Calculated properties

With PBEsol+DMFT, we obtain for Fe4 W1 [I4/mmm, #139] a largest lasting magnetic moment of any d shell in the paramagnetic regime of 2.003 Bohr magnetons and a largest instantaneous d-shell moment m_inst of 2.470 Bohr magnetons.
With PBEsol, we obtain for Ba2Cd2Au4ZnAg [C222] (remark: doubtful) an E_mix (ref. BaCdAu2Ag and BaCdAu2Zn, both I-4m2) of -11.30 meV per atom.
With r2SCAN+D3(BJ)-ATM, we obtain for K1 O2 Sc1 [P63/mmc, #194] a volume of 13 Å³ per atom.
With HSE06+D3(BJ), we obtain for Ag1 C4 N4 Ni1 [Cmcm, #63] a calculated Eg of 2.2 eV.
With r2SCANh, we obtain for Ni2 O6 Sb1 Sc1 [R3, #146] ((11-20) plane strained biaxially by -1.5%) (remark: not the ground state) a maximum spin magnetic moment on a single atom of 1.709 Bohr magnetons. In experiments on unstrained Ni2 O6 Sb1 Sc1 (R3), the ordered moment is 1.72 μB (for Ni, 4 K, neutron powder diffraction).
With r²SCAN, we obtain for LaAl2B2 [P-3m1] (on the lattice of LaAl2C2) a phonon-limited basal-plane resistivity at 300 K of 16.13 micro-ohm cm, a phonon-limited resistivity along the c axis at 300 K of 17.91 micro-ohm cm, an electron-phonon coupling constant λ of 0.380 and a 300 K electron mean free path of 8.882 nm.
With r²SCAN, we obtain for Au3 Na1 S4 Ti1 [P-43m, #215] a formation energy of -0.7 eV per atom.
Calculations on Ga1 Nb1 O4 [I-4, #82] (+2% [110] uniaxial strain) with r²SCAN yield a calculated Eg^dir of 5.602 eV.
Calculations on Au2 Cd1 S3 Si1 Te1 [Cm, #8] with HSE06 yield a density of 6.431 g cm⁻³, an avg. NN distance rNN of 2.303 Å, a unit-cell edge length a of 8.437 Å, a lattice parameter b of 7.959 Å, a unit-cell edge length c of 7.146 Å and a β (conventional cell) of 125.3 °.
Calculations on SiPtO4 [I41md] with SevenNet-l3i5 (machine-learned potential) yield a wavenumber of the lowest-lying optical phonon at the Brillouin zone centre (negative if imaginary) of 89.00 cm^-1.
With TASK, we obtain for Fr1 Pd1 Se2 [Cmcm, #63] an average DOS within approximately ±0.2 eV of the Fermi level of 0.791 states/eV per atom.
With r²SCAN, we obtain for GaN [R3m] (+0.8% biaxial strain in the (0001) plane) a volume of 12 Å³ per atom. In the lab, unstrained GaN (P63mc) shows a volume of 11.52 Å³/atom (diffraction).
With r²SCAN, we obtain for Ca4Ga6O13 [I-43m] a highest zone-center phonon frequency of the computed cell of 752.5 cm^-1.
With r2SCAN0, we obtain for Bi1 Lu1 O6 Sr2 [C2/m, #12] a calculated Eg of 4.6 eV.
Calculations on ZnIn2Se4 [P-42m] (+2% biaxial strain in the (001) plane) with HSE06 yield a unit-cell edge length a of 5.924 Å, a unit-cell edge length c of 5.605 Å, a density of 5.157 g cm⁻³, an avg. NN distance rNN of 2.528 Å, a smallest first-neighbour distance of indium of 2.615 Å and a longest In–X distance (X = first-shell neighbor) of 2.615 Å. In the lab, unstrained ZnIn2Se4 (defect chalcopyrite, I-4) shows a density of 5.44 g/cm³.
Calculations on Al2 N1 P1 [Pmn21, #31] with PET-OMAD-S (machine-learned potential) (remark: without LO-TO splitting) yield a highest phonon wavenumber at q = 0 (without LO–TO splitting) of 621 cm^-1.